DFT results

| Crystal | Space group | System | Method | Calculated energy gap [eV] | lab value |
|---|---|---|---|---|---|
| 2H-InAs (101̄0) | - | 11.2 Å thick film | PBE0+D3(BJ) | 1.86 | InAs (wurtzite, P63mc): band gap 0.44 eV (nanostructure, 300 K, polarized photocurrent spectroscopy) |
| Ti3F6Br2Cl4 | C2/m | - | PBE+D3(BJ) | 0.93 | - |
| Sr₂ZrSnO₆ | I4/m | - | PBEsol | 3.66 | - |
| B-Ta₂O₅ (001) | C2/c | 8.0 Å thick film | LDA | 2.87 | Ta2O5 (phase not stated): band gap 4.0 eV (n-type) |
| SiAl2 | P-3m1 | (10-10) surface, 7.4 Å film | PW91 | 0.00 | - |
| antifluorite K₂PtCl₆ | Fm3̄m | - | PBE0@PBE | 3.88 | - |
| Ga₃Se₂S | Cm | - | rev-vdW-DF2 | 0.88 | - |
| SrH₂ (111) | Fm3̄m | 13.5 Å thick film | HSE06@PBE | 2.34 | - |
| BaNCSCl (010) | P2₁/m | 6.9 Å thick film | PBE | 3.78 | - |
| NiClI | R3m | sheet, 1-layer slab | MS2 | 1.10 | - |
| Ge2SSe | Cm | (010) surface, 9.6 Å film | RPBE | 0.60 | bulk Ge2SSe (alloy, Pnma): band gap 1.38 eV (polarised absorption and photoreflectance) |
| NaNCO | R3m | - | LDA | 4.30 | - |